alpha-TiCl3 (R-3): theory against experiment

Formation energy. Experiment gives -172.5 kcal/mol, or -1.87 eV/atom (formation enthalpy, BiI3 type, 298 K). Calculations give -1.983 eV/atom with r²SCAN+rVV10, -1.893 eV/atom with LDA, -1.716 eV/atom with PBE+D3(BJ) and -1.79 eV/atom with rev-vdW-DF2.

Volume. Experiment gives 24.04 Å³/atom (diffraction). Calculations give 22.29 Å³/atom with rev-vdW-DF2, 20.45 Å³/atom with LDA, 22.59 Å³/atom with optB88-vdW, 22.43 Å³/atom with r²SCAN+rVV10 and 22.34 Å³/atom with PBE+D3(BJ).

Lattice constant c. Measurements give 17.54 Å (DO5) and 17.5 Å (α, X-ray diffraction). Calculations give 17.52 Å with PBE+D3(BJ), 17.45 Å with r²SCAN+D3(BJ), 17.43 Å with r²SCAN+rVV10 and 17.43 Å with rev-vdW-DF2.

Lattice constant a. Measurements give 6.122 Å (α, X-ray diffraction), 6.157 Å (α, 298 K), 6.158 Å (α, 298 K) and 6.13 Å (DO5). Calculations give 5.952 Å with rev-vdW-DF2, 5.968 Å with r²SCAN+D3(BJ), 5.969 Å with r²SCAN+rVV10 and 5.944 Å with PBE+D3(BJ).

Density. In the lab it is 2.66 g/cm³ (α, 293 K, pycnometry) and 2.71 g/cm³ (α, X-ray diffraction). Calculations give 2.872 g/cm³ with rev-vdW-DF2, 2.866 g/cm³ with PBE+D3(BJ) and 2.73 g/cm³ with r²SCAN+rVV10.